First-principles data

compound & space group & method & atomic volume [Å³ per atom] & measured \\
\hline
FeRu$_{5}$B$_{12}$ & P$\bar{6}$2m, No. 189 & GGA-PBEsol & 9 & - \\
K$_{2}$GeH$_{2}$ & P$\bar{1}$, No. 2 & r²SCAN & 32 & - \\
Ca2Tm2Cu5O10 & P21/c & r2SCAN+U & 12 & - \\
Ni3Ga2Ge & P6/mmm & r²SCAN & 14 & - \\
Sr3Ca2LuAlSn5O18 & P21/m & HSE & 12 & - \\
Ge$_{2}$Si & P$\bar{6}$2m, No. 189 & HSE & 22 & - \\
SiS$_{2}$F$_{12}$ & R$\bar{3}$, No. 148 & r2SCAN+rVV10 & 14 & - \\
Ni$_{3}$BeSi$_{4}$ & R$\bar{3}$m, No. 166 & r²SCAN & 12 & - \\
Ni$_{5}$Al$_{6}$O$_{14}$ & P$\bar{1}$, No. 2 & r²SCAN & 9 & - \\
Co3Mn3Ge2Te4 & P-6m2 & GGA-PBEsol & 18 & - \\
In$_{3}$VO$_{4}$ & P6$_{3}$, No. 173 & r2SCAN+U & 20 & - \\
barium magnesium fluoride (BaMgF$_{4}$) & Cmc2$_{1}$, No. 36 & r²SCAN & 14 & volume 14.44 Å³/atom (100 K, diffraction) \\